Compound & Symmetry & System & Theory & Remark & Result & measured \\
\hline
Au$_{3}$Si & Pmmm & - & DFT-HSE06 & doubtful: it includes the strain energy of another functional's geometry & formation energy 0.16 eV/atom & - \\
Al$_{3}$RhRu$_{3}$Ti & Amm2 & - & BLYP & - & volume per atom 14.3 Å3/atom & - \\
ThAgLiRb$_{2}$O$_{4}$ & Cm & - & SG4 & - & bulk modulus B 49 GPa & - \\
TiZrSi & Fmmm & - & r²SCAN+SOC & - & volume per atom 17.4 Å3/atom & - \\
Ca$_{2}$NH & P$\bar{3}$m1 & - & LAK & - & formation energy -0.81 eV/atom & - \\
AuCu & P-6m2 & - & PET-OMAD-S (machine-learned potential) & - & formation energy 0.02 eV/atom & AuCu (P4/mmm): formation enthalpy = -18 kJ/mol \\
Sr$_{2}$SeH$_{2}$ & P$\bar{3}$m1 & - & BEEF-vdW & - & harmonic mean of the directional hole effective masses 0.615 m_0; Voigt–Reuss–Hill shear modulus 24.26 GPa; Hill-averaged Young's modulus 59.11 GPa; stiffness matrix element C11 61.89 GPa; stiffness matrix element C12 16.67 GPa & - \\
zinc blende CdSe & - & under uniaxial strain of +3% in the [110] direction & optB86b-vdW & - & volume per atom 29.3 Å3/atom & unstrained CdSe (P63mc): volume = 28.05 Å³/atom (diffraction) \\
Zn7S2Se2Te3 & C2/m & - & MACE-MPA-0 (machine-learned potential) & - & volume per atom 21.7 Å3/atom & - \\
Pb$_{3}$Se$_{4}$ & C2/m & - & PET-OMAD-S (machine-learned potential) & - & lowest optical-branch frequency at the BZ center (negative for an imaginary mode) 39.16 cm-1 & - \\
ScPt2In & P4/mmm & - & PET-MAD-S 1.6 (machine-learned potential) & - & volume per atom 17.7 Å3/atom & - \\
ZrSnO4 & I-4m2 & - & DFT-PBEsol & - & lowest optical-branch frequency at the BZ center (negative for an imaginary mode) 138.7 cm-1; direction-averaged lattice contribution to the thermal conductivity at room temperature 16.76 W/(m·K); κ$_{ph}$(300 K) perpendicular to the c axis 20.14 W/(m·K); mean κ$_{lat}$ of the monoisotopic crystal at room temperature 17.02 W/(m·K) & - \\
AlGa$_{2}$ScN$_{4}$ & Cmmm & +3% biaxial strain in (010), no Poisson relaxation & DFT-r2SCAN & without LO-TO splitting & ω$_{max}$(Γ) 662 cm-1 & - \\
Pd$_{4}$SrO$_{8}$ & R$\bar{3}$m & - & r²SCAN+rVV10 & - & volume per atom 14.8 Å3/atom & - \\
NbMo & Fd$\bar{3}$m & cell parameters taken from TaNb & DFT-PBEsol & - & density of states within about 0.2 eV of the Fermi energy 0.756 states/eV per atom & - \\
ordered Hf$_{3}$Te$_{0.5}$Se$_{1.5}$ & Amm2 & +1.5% biaxial strain in (001), no Poisson relaxation & r²SCAN+D3(BJ) & - & density of states within about 0.2 eV of the Fermi energy 0.335 states/eV per atom; strain energy E$_{s}$ 8.490 meV/atom; ⟨σ$_{∥}$⟩ (tension positive) 3.891 GPa & - \\